{"compound": "zinc blende ZnSe", "system": "(110)-oriented surface, d_slab = 4.1 Å", "method": "PBE", "ionization energy [eV]": 5.83, "observed": "ionisation energy = 6.82 eV ((110) face)"}
{"compound": "ordered Hf0.5Zr0.5O2", "space_group": "Pc, No. 7", "system": "(010)-oriented surface, d_slab = 15.1 Å", "method": "LDA", "ionization energy [eV]": 7.21}
{"compound": "InSc2N3", "space_group": "P-3m1, No. 164", "system": "(10-10)-oriented surface, d_slab = 14.0 Å", "method": "r²SCAN", "ionization energy [eV]": 3.74}
{"compound": "Bi2ZrSr", "space_group": "R-3m, No. 166", "system": "(11-20)-oriented surface, d_slab = 4.3 Å", "method": "PBEsol", "ionization energy [eV]": 4.18}
{"compound": "BiSbTe3", "space_group": "R-3m", "system": "sheet, 1 layer", "method": "r²SCAN+D4", "remark": "doubtful", "ionization energy [eV]": 5.27}
{"compound": "BiP2V3C6", "system": "two-dimensional structure", "method": "optB88-vdW", "remark": "doubtful", "ionization energy [eV]": 5.94}
{"compound": "Pt2TiTeSSe4", "system": "two-dimensional structure", "method": "revPBE", "ionization energy [eV]": 4.65}
{"compound": "zinc blende BP", "space_group": "F-43m, No. 216", "system": "(110)-oriented surface, d_slab = 11.2 Å", "method": "HSE06", "ionization energy [eV]": 6.10}
{"compound": "zinc blende ZnO", "system": "(110)-oriented surface, d_slab = 6.4 Å", "method": "LDA", "ionization energy [eV]": 6.28, "observed": "ZnO (P63mc): ionisation energy = 7.7 eV (hole-blocking layer, quoted as HOMO level)"}
{"compound": "In3P2Sb", "space_group": "I-4m2, No. 119", "system": "(100)-oriented surface, d_slab = 6.6 Å", "method": "PBEsol", "ionization energy [eV]": 4.73}
{"compound": "ZrOSe", "space_group": "P4/nmm", "system": "(100) surface, 7.3 Å film", "method": "r²SCAN", "ionization energy [eV]": 5.37}
{"compound": "InGaAsSb", "space_group": "P3m1, No. 156", "system": "(11-20)-oriented surface, d_slab = 8.7 Å", "method": "revPBE", "ionization energy [eV]": 4.82}
{"compound": "MoSeTe", "system": "neutral Te-on-Se antisite (Te_Se) (site 1 of 2) in a sheet, 36 atoms per supercell", "method": "HSE06@PBE", "remark": "doubtful", "ionization energy [eV]": 5.08}
{"compound": "ScSbS2Te", "system": "two-dimensional structure", "method": "LDA", "remark": "doubtful", "ionization energy [eV]": 6.36}
{"compound": "wurtzite CdTe", "system": "(10-10)-oriented surface, d_slab = 4.0 Å", "method": "PBE", "ionization energy [eV]": 5.37, "observed": "CdTe (F-43m): ionisation energy = 5.8 eV"}
{"compound": "ordered RbBr0.5I0.5", "space_group": "P4/mmm, No. 123", "system": "(110)-oriented surface, d_slab = 7.1 Å", "method": "PBEsol", "ionization energy [eV]": 5.77}